Computed values

formula  space group  system  method  result  observed
Sc2Pd2AgAu  Amm2  -  DFT-r2SCAN  unit-cell edge length a 4.880 Å; b 4.880 Å; length of lattice vector c 8.863 Å; mass density 9.559 g/cc; average distance from each atom to its closest neighbor 2.798 Å  -
La2Rh  R-3m  -1.6% biaxial strain in the (0001) plane  DFT-r2SCAN  unit-cell edge length a 4.179 Å; length of lattice vector c 19.10 Å; mass density 6.566 g/cc; average distance from each atom to its closest neighbor 2.861 Å; shortest Rh nearest-neighbour distance 2.861 Å; longest Rh–neighbour distance in the first coordination sphere 2.861 Å  -
Al$_3$BN$_2$P$_2$  P$\bar{4}$m2, #115  -  DFT-r2SCAN  unit-cell edge length a 3.319 Å; length of lattice vector c 9.327 Å; mass density 2.937 g/cc; average distance from each atom to its closest neighbor 1.956 Å  -
Cl$_2$FLa  R3m, #160  -  r2SCAN+D3(BJ)  unit-cell edge length a 4.168 Å; length of lattice vector c 19.14 Å; mass density 3.957 g/cc; average distance from each atom to its closest neighbor 2.697 Å; average bond length from F to its 3 closest atoms 2.406 Å  -
MgS$_3$Y$_2$  P$\bar{3}$m1, #164  -  DFT-r2SCAN  unit-cell edge length a 3.821 Å; length of lattice vector c 9.551 Å; mass density 4.102 g/cc; average distance from each atom to its closest neighbor 2.662 Å  -
BiOS$_2$Sb  P4/nmm, #129  (001) in-plane biaxial strain of +3%  r2SCAN+D3(BJ)  unit-cell edge length a 4.007 Å; length of lattice vector c 13.42 Å; mass density 6.333 g/cc; average distance from each atom to its closest neighbor 2.464 Å; shortest O nearest-neighbour distance 2.352 Å; longest O–neighbour distance in the first coordination sphere 2.352 Å  -
CaZn2GaAl  I-4m2  -  DFT-r2SCAN  unit-cell edge length a 4.082 Å; length of lattice vector c 11.26 Å; mass density 4.734 g/cc; average distance from each atom to its closest neighbor 2.642 Å  -
MoS$_2$Se$_6$W$_3$  P3m1, #156  (0001) in-plane biaxial strain of +1.5%  r2SCAN+D3(BJ)  unit-cell edge length a 3.312 Å; length of lattice vector c 25.66 Å; mass density 8.077 g/cc; average distance from each atom to its closest neighbor 2.507 Å; shortest Se nearest-neighbour distance 2.527 Å; longest Se–neighbour distance in the first coordination sphere 2.531 Å  -
Mo$_2$W  Cmmm, #65  -  DFT-r2SCAN  unit-cell edge length a 4.465 Å; b 13.39 Å; length of lattice vector c 3.156 Å; mass density 13.22 g/cc; average distance from each atom to its closest neighbor 2.733 Å  -
Al$_5$As$_2$Sb$_3$  I$\bar{4}$m2, #119  (001) in-plane biaxial strain of +1%  DFT-r2SCAN  unit-cell edge length a 4.274 Å; length of lattice vector c 29.59 Å; mass density 3.994 g/cc; average distance from each atom to its closest neighbor 2.575 Å; shortest As nearest-neighbour distance 2.523 Å; longest As–neighbour distance in the first coordination sphere 2.524 Å  -
Mg$_2$Se$_3$Sn$_2$Te  Cm, #8  -  DFT-PBEsol  unit-cell edge length a 13.64 Å; b 4.119 Å; length of lattice vector c 7.174 Å; mass density 5.442 g/cc; average distance from each atom to its closest neighbor 2.829 Å; β angle of the conventional unit cell 100.1 deg  -
RuTa$_3$  P4/mmm, #123  -  DFT-r2SCAN  unit-cell edge length a 3.201 Å; length of lattice vector c 6.561 Å; mass density 15.91 g/cc; average distance from each atom to its closest neighbor 2.781 Å  -
SnGe  F-43m  -  DFT-r2SCAN  unit-cell edge length a 6.128 Å; mass density 5.524 g/cc; average distance from each atom to its closest neighbor 2.653 Å; shortest Ge nearest-neighbour distance 2.653 Å; longest Ge–neighbour distance in the first coordination sphere 2.653 Å  -
AuAgTe4  P2/c  -  DFT-r2SCAN  unit-cell edge length a 9.005 Å; b 4.605 Å; length of lattice vector c 10.24 Å; mass density 7.681 g/cc; average distance from each atom to its closest neighbor 2.710 Å; β angle of the conventional unit cell 123.9 deg  b = 4.478 Å (X-ray structure refinement, on the paper's own axes), density = 8.16 g/cm³ (sylvanite, from specific gravity)
CdHg$_2$Mg$_3$S$_6$  C2/m, #12  -  DFT-PBEsol  unit-cell edge length a 6.817 Å; b 11.80 Å; length of lattice vector c 7.466 Å; mass density 4.518 g/cc; average distance from each atom to its closest neighbor 2.375 Å; β angle of the conventional unit cell 107.6 deg  -
As$_2$Ge$_2$Te$_5$  P$\bar{3}$m1, #164  uniaxial strain ε = -0.75% along [11$\bar{2}$0]  r2SCAN+rVV10  unit-cell edge length a 4.109 Å; length of lattice vector c 16.91 Å; mass density 6.295 g/cc; average distance from each atom to its closest neighbor 2.879 Å; shortest As nearest-neighbour distance 2.819 Å; longest As–neighbour distance in the first coordination sphere 3.013 Å  unstrained As2Ge2Te5 (trigonal, P-3m1): a = 4.084, c = 17.01 Å, density = 6.3 g/cm³ (X-ray density)
half-Heusler BiCoHf  F$\bar{4}$3m, #216  -  DFT-r2SCAN  unit-cell edge length a 6.143 Å; mass density 12.79 g/cc; average distance from each atom to its closest neighbor 2.660 Å  -
Hg$_7$Se$_6$Te  R3m, #160  pressurized to 2 GPa  DFT-r2SCAN  unit-cell edge length a 4.357 Å; length of lattice vector c 74.73 Å; mass density 8.131 g/cc; average distance from each atom to its closest neighbor 2.653 Å; shortest Hg nearest-neighbour distance 2.618 Å; longest Hg–neighbour distance in the first coordination sphere 2.801 Å  -
Nb$_4$Ni  Fmmm, #69  -  DFT-r2SCAN  unit-cell edge length a 3.422 Å; b 4.311 Å; length of lattice vector c 22.32 Å; mass density 8.680 g/cc; average distance from each atom to its closest neighbor 2.652 Å; shortest Ni nearest-neighbour distance 2.585 Å  -
ScSn$_2$Zr$_3$  P$\bar{4}$m2, #115  -  DFT-r2SCAN  unit-cell edge length a 4.185 Å; length of lattice vector c 7.907 Å; mass density 6.667 g/cc; average distance from each atom to its closest neighbor 2.958 Å  -
TaVCu6Zn4  I4/mmm, No. 139  -  DFT-r2SCAN  unit-cell edge length a 3.755 Å; length of lattice vector c 21.82 Å; mass density 9.438 g/cc; average distance from each atom to its closest neighbor 2.586 Å; shortest Ta nearest-neighbour distance 2.655 Å; longest Ta–neighbour distance in the first coordination sphere 2.696 Å  -
Cs2PtSSe  Imm2  -  DFT-HSE06  unit-cell edge length a 3.762 Å; b 10.63 Å; length of lattice vector c 7.741 Å; mass density 6.136 g/cc; average distance from each atom to its closest neighbor 2.876 Å; average bond length from Se to its 2 closest atoms 2.483 Å  -
AcAg$_2$BS$_4$  I222, #23  -  DFT-r2SCAN  unit-cell edge length a 6.584 Å; b 6.594 Å; length of lattice vector c 7.430 Å; mass density 5.990 g/cc; average distance from each atom to its closest neighbor 2.232 Å; shortest Ag nearest-neighbour distance 2.535 Å  -
AgAlMg$_2$Te$_4$  I$\bar{4}$2m, #121  -  DFT-r2SCAN  unit-cell edge length a 6.432 Å; length of lattice vector c 12.48 Å; mass density 4.464 g/cc; average distance from each atom to its closest neighbor 2.695 Å  -